## Fe2CoGe [P4/mmm], (100) plane strained biaxially by +0.5%
r²SCAN results
magnetic moment: 1.8 μ_B/atom
lab value: unstrained Fe2CoGe (F-43m): saturation moment per atom 1.35 μB (polycrystal, 5 K, SQUID magnetometry at 5 T)

## silicon diselenide (SiSe2) [C222_1]
PBEsol results
minimum optical phonon frequency ω_min at the Γ point (imaginary modes negative): -33.79 1/cm
average high-frequency dielectric constant: 6.955
isotropically averaged refractive index n(λ → ∞): 2.637

## CsGaTe2 [C2/c]
PBEsol results
minimum optical phonon frequency ω_min at the Γ point (imaginary modes negative): 17.68 1/cm
average high-frequency dielectric constant: 6.002
isotropically averaged refractive index n(λ → ∞): 2.450

## Zr3Ti3MnCo2Pd3 [Cmm2]
PBEsol results
remark: doubtful: it relaxed to a cell whose proportions differ from the given one's by over 8%
isotropic aggregate V_P: 5.262 km/s
polycrystalline shear wave velocity: 2.357 km/s
Debye temperature from elastic constants: 319.8 K

## Ti8ZnCd [Cmmm]
PET-MAD-S 1.6 (machine-learned potential) results
compression modulus: 98 GPa

## In5Al2As4Bi3 [R3m], fixed In5Al2As4Sb3 cell
vdW-DF2 results
calculated E_g: 0.0 eV

## ZrInSeS [R3m]
BEEF-vdW results
atomic volume: 26 A^3/atom

## Ti2ZnIn [P4/mmm]
PBEsol results
minimum optical phonon frequency ω_min at the Γ point (imaginary modes negative): 145.3 1/cm